Computed values

Q: What does EAM (force field) give for Co5Ni (P2/m)?
A: The mean atomic volume is 12 Å^3/atom.

Task: estimate the rev-vdW-DF2 result for Sc₂Pb₂Se₅ (P-3m1) (P-3m1 chemical order, 29% hetero-pairs).
Answer: mean atomic volume 26 Å^3/atom

Q: What does PBE give for Sn₁₄Ni₃Pr₆ (Pmm2)?
A: The a-axis lattice constant is 4.596 Å, the b lattice parameter is 4.607 Å and the c-axis lattice parameter is 27.59 Å.

Q: What does SevenNet-0 (machine-learned potential) give for EuSrSe2 (P4/mmm)?
A: The C44 is 17.36 GPa, the ν (Hill average) is 0.267, the isotropic aggregate V_P is 3.688 km/s, the transverse sound velocity v_t of the polycrystalline aggregate is 2.079 km/s and the θ_D from elastic constants is 220.7 K.

Experimentally, Na2O (Fm-3m) has a volume of 14.25 Å³/atom (diffraction).
Q: What does RPBE give for disodium oxide (Na₂O) (Pn-3m)?
A: The mean atomic volume is 22 Å^3/atom.

In experiments on unstrained TiO2 (anatase, I41/amd), the hole mass is 0.8 m_e (298 K).
Q: What does PBEsol+U give for titania (TiO₂) (P3₂21) ([1-100] axis strained uniaxially by -0.8%) (remark: doubtful)?
A: The orientationally averaged effective hole mass (harmonic average) is 1.724 m₀.

Q: What does r2SCAN give for GeSiCSn (Cm)?
A: The d_min(C–first shell) is 1.804 Å and the maximum distance from C to its first-shell neighbors is 1.861 Å.

Task: estimate the PET-MAD-S 1.6 (machine-learned potential) result for NaBiS2 (R-3m).
Answer: mean atomic volume 24 Å^3/atom

Task: estimate the PBEsol result for Ga₃Al₃N₄As₂ (P3m1) (under biaxial strain of +0.8% in the (0001) plane).
Answer: out-of-plane strain normal to (0001) -0.499 %

Task: estimate the PBEsol result for GaCr₄Se₈ (F-43m).
Answer: magnetization M 0.1 μB/atom

Task: estimate the LDA result for ZnHgMgTe₃ (Imm2) ([010] axis strained uniaxially by -1%).
Answer: orientationally averaged effective hole mass (harmonic average) 0.153 m₀

Q: What does PBEsol give for Co₂PdPtGe₄ (Pm)?
A: The DOS within ~0.2 eV of E_F is 0.331 states/eV per atom.